Computed values

r²SCAN+D3(BJ) run on C₁₆H₁₀O₄S₁₀ [P1̄, triclinic], at a pressure of 1 GPa finished: unit-cell parameter a = 7.851 angstrom, lattice parameter b = 9.119 angstrom, cell length c = 14.41 angstrom, mass density = 1.965 g cm⁻³, average distance from each atom to its closest neighbor = 1.340 angstrom, minimum distance from C to its nearest neighbors = 1.083 angstrom [experiment: C16H10O4S10 (P-1): a = 8.117, b = 9.283, c = 14.75 Å (single crystal, 110 K, single-crystal X-ray diffraction, on the paper's own axes)]
r2SCAN run on Ga3 La2 Pd4 Si1 [P4̄m2, tetragonal] finished: unit-cell parameter a = 4.408 angstrom, cell length c = 9.939 angstrom, mass density = 8.089 g cm⁻³, average distance from each atom to its closest neighbor = 2.673 angstrom
r²SCAN+D3(BJ) run on C₁₈H₁₀S₄ [P1̄, triclinic] finished: unit-cell parameter a = 7.259 angstrom, lattice parameter b = 7.283 angstrom, cell length c = 8.138 angstrom, mass density = 1.530 g cm⁻³, average distance from each atom to its closest neighbor = 1.239 angstrom, minimum distance from S to its nearest neighbors = 1.646 angstrom
r2SCAN run on As2 Bi1 La4 Sb1 [P2/m, monoclinic], -1.2% axial strain in the [100] direction finished: unit-cell parameter a = 7.722 angstrom, lattice parameter b = 4.526 angstrom, cell length c = 7.904 angstrom, mass density = 6.599 g cm⁻³, average distance from each atom to its closest neighbor = 3.149 angstrom, minimum distance from As to its nearest neighbors = 3.104 angstrom
r2SCAN run on Zr3Ni4Ge2Si2 [Immm], +1% biaxial strain in the (010) plane finished: unit-cell parameter a = 3.911 angstrom, lattice parameter b = 6.388 angstrom, cell length c = 12.96 angstrom, mass density = 7.282 g cm⁻³, average distance from each atom to its closest neighbor = 2.482 angstrom, minimum distance from Si to its nearest neighbors = 2.361 angstrom
r2SCAN run on Sc2OS2 [P4/nmm], +1.2% biaxial strain in the (001) plane finished: unit-cell parameter a = 3.674 angstrom, cell length c = 13.00 angstrom, mass density = 3.218 g cm⁻³, average distance from each atom to its closest neighbor = 2.301 angstrom, minimum distance from S to its nearest neighbors = 2.343 angstrom, distance from S to its farthest first-shell neighbor = 2.798 angstrom
PBEsol run on Mn1 Pd4 Pt1 [C2/m, monoclinic], under biaxial strain of +1% in the (001) plane finished: unit-cell parameter a = 4.786 angstrom, lattice parameter b = 8.276 angstrom, cell length c = 4.708 angstrom, mass density = 12.79 g cm⁻³, average distance from each atom to its closest neighbor = 2.723 angstrom, minimum distance from Pt to its nearest neighbors = 2.724 angstrom
PBEsol run on Co4 Fe1 Ga1 [C2/m, monoclinic] finished: unit-cell parameter a = 8.856 angstrom, lattice parameter b = 2.868 angstrom, cell length c = 5.468 angstrom, mass density = 9.080 g cm⁻³, average distance from each atom to its closest neighbor = 2.408 angstrom, β angle of the conventional unit cell = 107.9 degrees